Compound, Symmetry, Case, Functional, Remark, Result, measured
barium chromium sulfide Ba3Cr2S6, R-3c, -, BEEF-vdW, not the ground state, largest spin moment on one atom 2.969 μB, -
calcium tantalum oxide Ca2Ta2O7, Fd-3m, "silicon at the oxygen position (next to 4 Ca), 1/28 substitution", DFT (PBEsol), doubtful: two programs disagree under PBEsol, largest spin moment on one atom 0.833 μB, -
calcium manganese fluoride CaMnF6, C2/m, "(100) slab, film 7.8 angstroms in thickness", HSE06 hybrid DFT, doubtful: the result may have an error that comes from the set-up or the analysis, largest spin moment on one atom 2.582 μB, -
neptunium phosphide NpP, Fm-3m, -, M06-SX, -, largest spin moment on one atom 3.422 μB, "ordered moment 2.3 μB (NaCl type, for Np, larger of two moments in 3+3- structure)"
Fe-Co-Pd compound FeCo6Pd, P3m1, "(11-20) slab, film 5.0 angstroms in thickness", HSE06 hybrid DFT, -, largest spin moment on one atom 3.247 μB, -
lithium chromium selenide LiCrSe2, R-3m, "(11-20) slab, film 11.0 angstroms in thickness", HISS, -, largest spin moment on one atom 3.243 μB, -
copper niobium oxide CuNb2O6, -, "(100) slab, about 11 Å thick, orientation given in the ordered crystal's axes, with selenium in place of the outermost oxygen", DFT (PBEsol), doubtful, largest spin moment on one atom 0.425 μB, -
Cl1 O3 Se1 Sm1, Pnma, "(010) slab, film 3.6 angstroms in thickness", DFT (PBEsol), -, largest spin moment on one atom 4.952 μB, -
Ba-Sr-Pd compound Ba6Sr2Pd, Fm-3m, "neutral strontium vacancy, calculated in a cell of 36 atoms", HSE06 hybrid DFT, -, largest spin moment on one atom 0.036 μB, -
cesium vanadium molybdenum oxide CsVMo2O8, P-3m1, "(10-10) slab, film 9.8 angstroms in thickness", DFT (PBEsol), -, largest spin moment on one atom 0.558 μB, -
CuPbF6, P-1, "Au substituting for Cu, 1 in 4", PBEsol+U, -, largest spin moment on one atom 0.789 μB, -
calcium vanadium oxide CaV2O6, C2/m, "carbon at the oxygen position (site 3 of 3), 1/18 substitution", PBEsol+SOC, "doubtful: differences from other cells or methods may come from unequal k-meshes, smearings or other settings", largest spin moment on one atom 0.666 μB, -
nickel bismuth fluoride NiBi2F8, C2/m, "two-dimensional (2D) nanosheet, 1L", HSE06 hybrid DFT, not the ground state, largest spin moment on one atom 1.794 μB, -
vanadium tin platinum selenide VSn2Pt2Se10, P-3m1, -, HSE12, -, largest spin moment on one atom 1.996 μB, -
NaBa2RuO6, -, "(110) film, about 12 Å thick", HSE06 hybrid DFT, -, largest spin moment on one atom 0.582 μB, -
cesium scandium cobalt bromide Cs2ScCoBr6, P-3m1, "(10-10) slab, film 6.6 angstroms in thickness", DFT (PBEsol), -, largest spin moment on one atom 1.859 μB, -
delafossite YCuO2, R-3m, "Mo substituting for Cu, 1 in 13", HSE06 hybrid DFT, doubtful: two programs disagree under PBEsol, largest spin moment on one atom 2.510 μB, -
hafnium vanadium oxide Hf3VO8, C2/m, -, r²SCAN+rVV10, -, largest spin moment on one atom 0.881 μB, -
InGa2Al3P6, P3m1, "neutral In vacancy, 48-atom cell", PBEsol+SOC, -, "largest spin moment on one atom 0.263 μB; largest orbital moment on one atom, in size 0.002 μB", -
Ba3Hf2O7, I4/mmm, "V substituting for Hf, 1 in 4", PBEsol+SOC, -, "largest spin moment on one atom 0.925 μB; largest orbital moment on one atom, in size 0.035 μB", -
lanthanum iridium oxide La6IrO12, R-3, -, DFT-LDA, -, largest spin moment on one atom 1.490 μB, -
CoGeO3, C2/c, -, r²SCAN+rVV10, doubtful: the cell isn't fully relaxed, largest spin moment on one atom 2.651 μB, "ordered moment 2.86 μB (single crystal, for Co, 3 K, single-crystal neutron diffraction)"
scandium vanadium fluoride ScVF6, Fm-3m, -, r²SCAN+rVV10, -, largest spin moment on one atom 1.645 μB, -
magnesium vanadium oxide MgVO2, C2/m, -, LDA (VWN), -, largest spin moment on one atom 1.702 μB, -
strontium copper fluoride Sr2CuF6, Cmce, -, TASK, -, largest spin moment on one atom 0.753 μB, -
palmierite-type Sr3V2O8, -, "aluminum at the vanadium position, 25% Al-doped", vdW-DF-cx, doubtful: the cell's symmetry or starting geometry may have kept it from a lower structure, largest spin moment on one atom 0.453 μB, -
titanium manganese cobalt germanide TiMnCoGe, F-43m, "(110) slab, film 6.1 angstroms in thickness", rev-vdW-DF2, -, largest spin moment on one atom 2.568 μB, -
lithium praseodymium germanide LiPrGe, P-62m, -, HSE06 hybrid DFT, -, largest spin moment on one atom 2.003 μB, -
manganese tin sulfide Mn2SnS6, C2/m, "two-dimensional (2D) nanosheet, thickness of 2 layers", DFT-LDA, -, largest spin moment on one atom 2.826 μB, -
Mn2SnF6, P-31m, "(11-20) surface, 11.1 Å film", HSE03, -, largest spin moment on one atom 4.420 μB, -
LaZr2CrN4, P21/m, "neutral La-on-Zr antisite, 32-atom cell", HSE03, "doubtful: differences from other cells or methods may come from unequal k-meshes, smearings or other settings", largest spin moment on one atom 2.313 μB, -
Cl1 Mn1 O3 Sr2, P4/nmm, "(100) slab, film 5.8 angstroms in thickness", r²SCAN+rVV10, -, largest spin moment on one atom 3.402 μB, -